Simulation summary

1. magnesium aluminate spinel: DFT-HSE06 formation enthalpy -3.10 eV per atom [expt.: formation enthalpy -2300.3 kJ/mol (spinel, 298 K, assessed for consistency with phase equilibria)]
2. monoclinic CdBa₂Te₄(101̄) surface (space group Pc): r2SCAN+rVV10 surface energy σ 0.46 J m-2
3. trigonal MgS₂O₆Cl₂ (space group P3̄): DFT-HSE06 calculated minimum vertical gap between the valence and conduction bands 6.48 eV
4. monoclinic PtOsP₄(100) surface (space group P2₁): DFT-r2SCAN ionization potential 5.22 eV
5. orthorhombic Re₂PrSiC (space group Cmcm): DFT-r2SCAN (remark: 4f levels left out) calculated bandgap 0.00 eV
6. Pr2IBrCl4 (space group Pm): r2SCAN+rVV10 K0 38 GPa
7. RhSiTe (space group P21/c), gap: own, wavelength: 2000, thickness: 500: DFT-r2SCAN calculated offset of the absorption edge above Eg 0.31 eV, calculated Kane energy EP of the lowest direct interband transition 1.74 eV, n(2000 nm) 4.31, birefringence (λ = 2000 nm) 0.522
8. tetragonal GaAuZn₂Te₄ (space group I4̄2m), temperature: 900, bands: hse06, carriers: electrons, doping: 19: strained cells' stresses (r2SCAN+rVV10) P-wave modulus M as provided to AMSET 85 GPa
9. Na3CaFe2(PO4)3 (space group R-3c): r2SCAN+U calculated minimum vertical gap between the valence and conduction bands 3.24 eV
10. tetragonal CdHgTe₂ (space group P4̄m2), temperature: 300: Boltzmann equation in PET-MAD, on a structure that the potential relaxed and DFT didn't coherence (tunnelling) conductivity normalised to total κL at 300 K (BTE, MLIP force constants) 5.42 %, 4ph share of the total scattering rate of heat-carrying phonons at 300 K (phonon BTE with an ML potential) 43.5 %, MFP below which phonons contribute 50% of κ_lat at 300 K (ML potential, BTE) 24.6 nm, MLIP lattice thermal conductivity in the a direction at 300 K from the phonon BTE 1.24 W/m·K, b-axis lattice thermal conductivity at 300 K (machine-learned interatomic potential, phonon BTE) 1.24 W/m·K, c-axis phonon thermal conductivity κph at T = 300 K (Boltzmann transport equation, MLFF) 1.02 W/m·K
11. monoclinic magnesium antimonide (Mg₃Sb₂) (space group C2/m): DFT-r2SCAN volume 28.4 Å³/atom [expt.: Mg3Sb2 (P-3m1): volume 26.18 Å³/atom (diffraction)]
12. cubic AuAgLi₂ (space group Fm3̄m): DFT-PBEsol net spin moment 0.00 μB/atom
13. monoclinic Rb₃NiO₄ (space group C2/m): r2SCAN+U (remark: the magnetic order is undecided) net spin moment 0.12 μB/atom
14. rhombohedral Sn₂ZnTe (space group R3m): DFT-HSE06 calculated bandgap 0.62 eV
15. hexagonal TiZrSi (space group P6̄2m): DFT-r2SCAN resistivity ρ at 300 K 36.5 micro-ohm cm
16. V3CoBe3B2 (space group P-62m): DFT-r2SCAN shear modulus 146 GPa, modulus of elasticity 360 GPa
17. monoclinic bismuth sulfide (Bi₂S₃) (space group C2/m): an optimally tuned hybrid with spin-orbit coupling calculated bandgap 1.24 eV [expt.: Bi2S3 (Pnma): band gap 1.3 eV (direct)]
18. tetragonal Al₂Pd₂Sr(100) surface (space group I4/mmm): DFT-r2SCAN surface energy σ 1.04 J m-2
19. Sc2Tc3Ni (space group R-3m): DFT-r2SCAN ρ_calc 7.65 g/cm³, formation energy with respect to competing phases 12 meV/atom, total density of states (TDOS) at EF 0.82 per eV per atom
20. CsBa2Ir (space group Cmcm), (010) surface: r2SCAN+rVV10 WF 1.93 eV
21. Ca2Cu3O4Cl2 (space group I4/mmm): r2SCAN+U volume 15.8 Å³/atom
22. trigonal Ti₇La₄Pb₄O₂₄(0001) surface (space group P3): DFT-r2SCAN surface energy σ 0.95 J m-2
23. orthorhombic Ti₃Mg₂O₈ (space group Pmn2₁): DFT-r2SCAN optical dielectric constant calculated with r2SCAN 4.50
24. trigonal Bi₂Pb₂Mg (space group P3̄m1): DFT-r2SCAN volume 33.1 Å³/atom
25. rhombohedral Al₂InZnAs₃Se (space group R3m): DFT-HSE06 calculated minimum vertical gap between the valence and conduction bands 1.47 eV, calculated band gap in the presence of spin-orbit coupling 1.34 eV, ρ_calc 4.59 g/cm³, formation energy with respect to competing phases 26 meV/atom
26. Zr3Se4 (space group Cmmm): r2SCAN+rVV10 ρ_calc 6.32 g/cm³, formation energy with respect to competing phases 90 meV/atom, E_coh per atom 5.62 eV per atom, total density of states (TDOS) at EF 0.54 per eV per atom
27. orthorhombic PdMg₂La (space group Cmcm): DFT-r2SCAN volume 23.8 Å³/atom
28. MnCrNbO6 (space group P312): DFT-r2SCAN formation enthalpy -2.46 eV per atom
29. tetragonal Ti₃HfBa₄O₁₂ (space group I4mm): DFT-r2SCAN calculated Kane energy EP of the lowest direct interband transition 0.00 eV
30. spinel Rh₂MgO₄, temperature: 300: Boltzmann equation in r2SCAN orientation-averaged phonon thermal conductivity at 300 K from r²SCAN Boltzmann transport calculations 55.74 W/m·K, κ_lat along the lowest-conductivity axis (T = 300 K, BTE, r²SCAN) 55.74 W/m·K, lattice thermal conductivity anisotropy ratio κ_max/κ_min at 300 K (BTE, r2SCAN) 1.00, average phonon linewidth-to-frequency ratio at 300 K from the Boltzmann transport equation with r2SCAN 0.46 %, off-diagonal share of the lattice thermal conductivity at 300 K from r2SCAN Boltzmann transport 0.70 %
31. hexagonal CdTi₅B₈ (space group P6̄m2): DFT-r2SCAN formation enthalpy -0.96 eV per atom
32. NaPbZrVO6 (space group R3m): DFT-r2SCAN optical dielectric constant calculated with r2SCAN 5.71